First-principles data

LaCo2GeSi [I4mm, #107] was studied in MACE-MPA-0 (machine-learned potential), where its lowest zone-center optical phonon frequency (negative if imaginary) equals 112.9 cm⁻¹.
ZnS [P63mc, #186] ((0001) biaxial strain, ε_∥ = +2%, ε_⊥ = 0) was studied in PET-OMat-S (machine-learned potential), where its E_strained − E_unstrained equals 8.245 meV/atom and its mean in-plane stress (negative in compression) equals 3.116 GPa.
Ba3ZrTi2O9 [Amm2] (+3% biaxial strain in the (100) plane) was studied in WC, where its m_h* (harmonic average over directions) equals 1.443 m₀.
ordered Ta1.5Nb1.5Pb [R32, #155] was studied in PBE, where its formation energy equals 0.20 eV per atom.
Within PBEsol, CuMg [Pm-3m, #221] is found to have an electronic DOS in a window of about ±0.2 eV centered on the Fermi energy of 0.290 states/eV per atom and a ⟨v_F⟩ of 11.54 10⁵ m/s.
GaN [Fmm2, #42] was studied in GW (G0W0@PBE), where its calculated electronic band gap equals 1.73 eV. Experimentally, GaN (wurtzite, P63mc) has a band gap of 3.4 eV (optical).
Within WC, ordered CdSe0.5Te0.5 [P3m1, #156] is found to have a formation energy of -0.44 eV per atom.
Within PBE, CdZnSeTe [R3m, #160] (-1.2% (10-10) biaxial strain) is found to have a lowest zone-center optical phonon frequency (negative if imaginary) of 60.98 cm⁻¹.
Within PBE, hexagonal BaCl2 is found to have a mass density of 3.848 g/cm³, a ⟨d_NN⟩ of 3.169 Å, a cell parameter a of 8.140 Å, a cell length c of 4.697 Å and an average distance from the Cl site to the atoms in its nearest-neighbour shell of 3.437 Å. Measurements on BaCl2 (P-62m) find a = 8.113, c = 4.675 Å (hexagonal). Measurements on BaCl2 (Pnma) find a density of 3.89 g/cm³ (298 K).
Hf2Ti2C3N [R3m] (at 3 GPa) was studied in TPSS, where its electronic DOS in a window of about ±0.2 eV centered on the Fermi energy equals 0.180 states/eV per atom.
Ti2TaNbRu4 [P4/mmm] was studied in PET-OMAD-S (machine-learned potential), where its VRH shear modulus G equals 73.28 GPa, its Young's modulus (Voigt–Reuss–Hill average) equals 198.6 GPa, its C11 equals 333.8 GPa, its C12 equals 159.7 GPa, its C13 equals 190.7 GPa and its C33 equals 309.9 GPa.
Within PBEsol, CoFeNi6 [Cmmm, #65] is found to have a mass density of 9.216 g/cm³, a ⟨d_NN⟩ of 2.453 Å, a cell parameter a of 6.968 Å, a b lattice parameter of 13.89 Å, a cell length c of 3.477 Å and an average distance from the Co site to its 12 nearest neighbors of 2.456 Å.
Within PET-OMat-S (machine-learned potential), IrAl [Pm-3m, #221] (lattice fixed to that of NiAl) (remark: without LO-TO splitting) is found to have a highest Γ-point phonon frequency of 372 cm⁻¹.
Within PBE, Cr4Tl13Sb4 [I-4m2] is found to have a magnetization M of 0.00 μB per atom.
Within PW91, HfTa [P4/mmm, #123] is found to have a calculated electronic band gap of 0.00 eV.
YRu3Si2 [P6/mmm, #191] (-3% (0001) biaxial strain) was studied in PBEsol (remark: doubtful: the k-mesh, or the interpolation on it, may be too coarse), where its electronic DOS in a window of about ±0.2 eV centered on the Fermi energy equals 0.913 states/eV per atom.
Within PBEsol, Ti3IrSi4 [Pm, #6] (uniaxial strain ∥ [001]: -1%) is found to have an atomic volume of 14.1 Å³ per atom.
Within PET-OMat-S (machine-learned potential), Ti2IrPdSi4 [Pm, #6] (uniaxial strain ∥ [010]: -0.75%) is found to have an E_strained − E_unstrained of 0.219 meV/atom and an applied uniaxial stress (σ > 0 for tension) of -0.670 GPa.
Ruddlesden–Popper Sr3Co2O5Cl2 ((001) biaxial strain, ε_∥ = +2%, ε_⊥ = 0) was studied in PBEsol (remark: doubtful), where its magnetization M equals 0.33 μB per atom.
β-NiS (+2% (0001) biaxial strain) was studied in SCAN, where its calculated electronic band gap equals 0.00 eV. As measured, unstrained NiS (hexagonal NiAs-type, low-temperature phase, P63/mmc) has a band gap of 0.15 eV (single crystal, optical reflectivity).
Within PBEsol, Cu10Hg2Sb4S13 [I-42m] (-1% biaxial strain in the (001) plane) is found to have an E_strained − E_unstrained of 1.162 meV/atom and a mean in-plane stress (negative in compression) of -0.858 GPa.
Within MACE-MPA-0+D3(BJ) (machine-learned potential), Al4PAs2Sb [P3m1, #156] (lattice fixed to that of Ga4PAs2Sb) is found to have an incompressibility of 80 GPa.
Within r²SCAN, a 2D sheet of ScInSe2Te (remark: doubtful) is found to have a valence band maximum below the vacuum level of 5.30 eV.
Within PET-OMAD-S (machine-learned potential), Ga3AlN2Sb2 [Pmm2, #25] is found to have a formation energy of -0.06 eV per atom.
Zn2GeSiN4 [Pc, #7] was studied in PET-MAD-S 1.6 (machine-learned potential), where its incompressibility equals 190 GPa.
InScAsI [P-6m2, #187] was studied in LDA, where its electronic DOS in a window of about ±0.2 eV centered on the Fermi energy equals 0.410 states/eV per atom.
Within PBE, NdMnGa4 [Cmcm, #63] is found to have a formation energy of -0.37 eV per atom.
ZrVSe4 [Pc, #7] was studied in PBEsol, where its magnetization M equals 0.17 μB per atom.
Within rev-vdW-DF2, AuGaH4 [Cmmm, #65] is found to have a mass density of 6.506 g/cm³, a ⟨d_NN⟩ of 1.609 Å, a cell parameter a of 5.604 Å, a b lattice parameter of 7.193 Å, a cell length c of 3.428 Å and an average distance from the Ga site to its 2 nearest neighbors of 1.557 Å.
chalcopyrite AgGaS2 [I-42d] (+2% biaxial strain in the (001) plane, other dimensions held) was studied in LDA (remark: doubtful), where its E_strained − E_unstrained equals 8.147 meV/atom.
ordered Si0.5Ge0.25Sn0.25 [Pmma, #51] (uniaxial strain ∥ [100]: +0.8%) was studied in LDA, where its cell parameter a equals 4.033 Å, its b lattice parameter equals 4.052 Å, its cell length c equals 11.48 Å, its mass density equals 4.382 g/cm³, its ⟨d_NN⟩ equals 2.441 Å and its shortest Si–X distance (X in the first shell) equals 2.389 Å.
Within PBEsol, Sc3AlN4 [Pmmm] (+0.75% biaxial strain in the (100) plane) (remark: without LO-TO splitting) is found to have a highest Γ-point phonon frequency of 675 cm⁻¹.